Calculated properties

formula  symmetry  case  functional  volume per atom [Å^3/atom]  observed
Mg2Ti3O8  P-1  no spin  PBE0  10.7  -
WTaNaKO6  No. 160  -  DFT-PBEsol  12.1  -
In3O3F2  C2/m  -  DFT-HSE06  16.9  -
B6TeO12  No. 148  -  DFT-r2SCAN  12.1  -
Pt2SnS6  P-31m  -  r²SCAN+rVV10  21.1  -
Ti6C5  No. 12  -  DFT-r2SCAN  11.1  -
In2MoO6  Pbcn  -  DFT-r2SCAN  12.1  -
Nb2AlO6  No. 136  -  DFT-r2SCAN  10.7  -
BiZn2Sb3  No. 19  -  r²SCAN+rVV10  31.6  -
indium(II) sulfide  No. 194  -  r²SCAN+rVV10  26.3  InS (Pnnm): volume = 23.29 Å³/atom (diffraction)
monoclinic tungstia  No. 14  -  r²SCAN+U  13.3  volume = 13.24 Å³/atom (diffraction)
SnIn2HgP4  No. 121  -  DFT-HSE06  25.5  -
AlInP2  No. 115  -  r²SCAN+rVV10  22.8  -
Ir2VLuSb2  No. 122  -  DFT-HSE06  20.0  -
SbTeSe  No. 12  -  r²SCAN+rVV10  30.5  -
ZnMgGe2As4  No. 82  -  DFT-r2SCAN  23.6  -